First-principles data

SrZnO2 (strontium zinc oxide) in Pnma, no. 62 by r²SCAN, Reuss's bound at 300 K => bulk modulus in the Reuss approximation at T = 300 K from the r2SCAN meta-GGA 99.3 GPa
Cu2ZnAl2 intermetallic in P-3m1, no. 164 by GGA-PBEsol => volume 14.3 Å³ per atom
CoAlO3 in R-3 by r²SCAN => calculated density 5.22 g/cm3, E_hull (compound itself excluded from the hull) 49 meV/atom, E_coh 5.64 eV per atom
Cs3NaGe4 (cesium sodium germanide) in Cmcm, no. 63 by r²SCAN => ΔHf -0.26 eV per atom
LiGaSe2 (lithium gallium selenide) in Pna21, no. 33 by HSE => computed lowest direct bandgap 3.21 eV; vs observed: band gap = 3.13 eV (295 K, optical transmittance)
MoSb2O6 in Pc, no. 7 by r²SCAN+rVV10 => calculated density 5.77 g/cm3, E_hull (compound itself excluded from the hull) -4 meV/atom, E_coh 4.96 eV per atom
BiGaSe3 (bismuth gallium selenide) in C2/m, no. 12 by r²SCAN, of the electrons alone, at long wavelengths => optical birefringence 0.124, refractive index (RI) 3.350
Heusler Ru2MnGa by r²SCAN => magnetization M 0.00 Bohr magnetons per atom
AlOCl in Pca21, no. 29 by HSE => computed lowest direct bandgap 5.62 eV
AgNO3 in R3m by r²SCAN+rVV10 => magnetization M 0.00 Bohr magnetons per atom
CsAuF6 (cesium gold fluoride) in R-3, no. 148 by HSE => computed lowest direct bandgap 4.58 eV
Bi2IBr in C2/m, no. 12 by r²SCAN+rVV10 => ΔHf -0.43 eV per atom
Ca4Ga3Al3O12Te in P-43n by a learned potential, harmonic, on a structure that the potential relaxed and DFT didn't => frequency of the softest zone-centre optic mode with a machine-learning interatomic potential (negative when imaginary) 40 1/cm, MLIP highest zone-center phonon frequency without the non-analytical correction 905 1/cm, lowest phonon frequency at cell-doubling wavevectors from a machine-learning potential (negative if imaginary) 24 1/cm, MLIP minimum phonon frequency ω_min (negative if imaginary, otherwise 0) 0 1/cm, upper limit of the phonon spectrum predicted by an ML potential 905 1/cm, average vibrational frequency calculated with a machine-learned force field 385 1/cm
Li4NH in P3m1 by HSE => computed E_gap 0.45 eV
SrAc2Te2Se in Immm, no. 71 by r²SCAN+rVV10 => ΔHf -1.94 eV per atom
CuAuTe in F-43m by r²SCAN+rVV10 => ΔHf 0.07 eV per atom